Computed values

With r2SCAN+U, we obtain for K2FeIO6 (space group R-3m) a largest atomic moment of 4.03 μB, a magnetisation of 0.00 T and a lead of parallel spins over the best other order of -50 meV per magnetic atom.
With r2SCAN+U, we obtain for NaV2F5 (space group Imm2) a magnetic moment of 0.8 μB per atom.
Calculations on Mn10Al11Si9 (space group P4) with DFT-r2SCAN yield a largest atomic moment of 0.77 μB, a magnetisation of 0.03 T, a size of the spin polarisation at Fermi level of 88 % and a lead of parallel spins over the best other order of 25 meV per magnetic atom.
With DFT-r2SCAN, we obtain for Pr2Ti2O5S2 (space group I4/mmm) a formation energy of -3.2 eV per atom.
Measurements on Sb2O3 (phase not stated) find a density of 5.67 g/cm³ (printed as specific gravity) and a cohesive energy of 4.14 eV per atom (heats of formation). With DFT-r2SCAN, we obtain for Sb2O3 (space group Iba2) a density of 5.56 g/cm³, an energy above competing phases of 23 meV/atom and a cohesive energy of 4.11 eV/atom.
With DFT-PBE, we obtain for Ni2Mn5O12 (space group P-1) a volume of 10 Å³ per atom.
Calculations on Cs3Rb2OBr3 (space group P4/mmm) with r2SCAN+rVV10 yield a theoretical least direct gap of 1.09 eV.
Calculations on Y3Cu7S8 (space group P3m1) with DFT-PBE yield a magnetic moment of 0.0 μB per atom.
In experiments on TaRu (Pm-3m), the volume is 16.19 Å³/atom (diffraction). With DFT-PBE, we obtain for B2 TaRu (space group Pm-3m) a volume of 16 Å³ per atom.
Calculations on K3Si2F11 (space group C2/m) with DFT-HSE06 yield a theoretical least direct gap of 10.01 eV.
Calculations on ZnFe2Se4 (space group I-4) with DFT-r2SCAN yield a volume of 24 Å³ per atom.
Calculations on EuCo2P2 (space group I4/mmm) with DFT-PBE yield a density of 7.13 g/cm³, an energy above competing phases of -87 meV/atom, a cohesive energy of 4.72 eV/atom and a states at Fermi level of 0.91 per eV per atom.
With DFT-HSE06, we obtain for Lu3O4Cl (space group P4/mmm) a formation energy of -3.3 eV per atom.
With r2SCAN+U, we obtain for Cs2V2HBr5 (space group Ama2) a density of 4.10 g/cm³ and an energy above competing phases of 22 meV/atom.
Calculations on Li2Pd2In (space group P41212) with DFT-r2SCAN yield a formation energy of -0.5 eV per atom.
Calculations on Zr3Co4Sn (space group I4/mmm) with DFT-r2SCAN yield a volume of 16 Å³ per atom.
With r2SCAN+rVV10, we obtain for Na3WBr6 (space group R-3) a largest atomic moment of 1.96 μB, a magnetisation of 0.00 T and a lead of parallel spins over the best other order of -3 meV per magnetic atom.
Measurements on WOF4 (C2/m) find a volume of 14.86 Å³/atom (diffraction). Calculations on WOF4 (space group I4) with DFT-r2SCAN yield a volume of 14 Å³ per atom.
Calculations on LiNbN2 (space group P2/m) with r2SCAN+rVV10 yield a density of 4.84 g/cm³ and a cohesive energy of 5.58 eV/atom.
With r2SCAN+D4, we obtain for YSeCl7 (space group R3) a magnetic moment of 0.0 μB per atom.
With DFT-PBE, we obtain for Ti15Ga2Sn3 (space group R3m) a density of 5.79 g/cm³, an energy above competing phases of 15 meV/atom, a cohesive energy of 4.99 eV/atom and a states at Fermi level of 1.05 per eV per atom.
Calculations on Ho3Os4Ge13 (space group Pm-3n) with DFT-r2SCAN yield a volume of 18 Å³ per atom.
With DFT-r2SCAN, we obtain for EuTa2W2C5 (space group R-3m) a formation energy of -0.2 eV per atom.
With the Bethe-Salpeter equation (on r2SCAN's bands), we obtain for C8H6O4S2 (space group P-1) a binding energy of the lowest singlet exciton by the Bethe-Salpeter equation of 1.088 eV, a height of the first bright exciton above the lowest singlet of 0.000 meV, a total oscillator strength of the first bright exciton of 0.56 per nm³, a best-polarised oscillator strength of the first bright exciton of 1.7 per nm³ and a height of the lowest singlet exciton above the lowest triplet of 605.0 meV.
As measured, Fe3Pt (Cu3Au (L1_2) type, ordered, Pm-3m) has a saturation moment per atom of 2.2 μB (extrapolated to 0 K, magnetization). As measured, Fe3Pt (Pm-3m) has an ordered moment of 2.7 μB (for Fe). With DFT-r2SCAN, we obtain for Fe3Pt (space group Fm-3m) a largest atomic moment of 3.15 μB, a magnetisation of 2.11 T, a size of the spin polarisation at Fermi level of 54 % and a lead of parallel spins over the best other order of 144 meV per magnetic atom.
Calculations on TmLuF6 (space group P-6) with DFT-r2SCAN yield a volume of 13 Å³ per atom.
Calculations on GdLuO3 (space group R-3) with DFT-PBE yield a largest atomic moment of 6.78 μB, a magnetisation of 0.00 T and a lead of parallel spins over the best other order of -5 meV per magnetic atom.
With r2SCAN+rVV10, we obtain for BeSbF5 (space group P21) a volume of 14 Å³ per atom.
Calculations on YbScAs2 (space group R-3m) with DFT-r2SCAN yield a density of 6.86 g/cm³, an energy above competing phases of -11 meV/atom, a cohesive energy of 4.46 eV/atom and a states at Fermi level of 1.03 per eV per atom.
Calculations on NaSb3O8 (space group P2) with DFT (LDA) yield a formation energy of -1.7 eV per atom.
Experimentally, ZnS (R3m) has a volume of 19.85 Å³/atom (15-layer polytype, diffraction). With DFT-PBE, we obtain for 15R-ZnS a volume of 20 Å³ per atom.
With DFT-r2SCAN, we obtain for Hf2VN3 (space group Immm) a density of 11.28 g/cm³, a cohesive energy of 7.01 eV/atom and a states at Fermi level of 0.16 per eV per atom.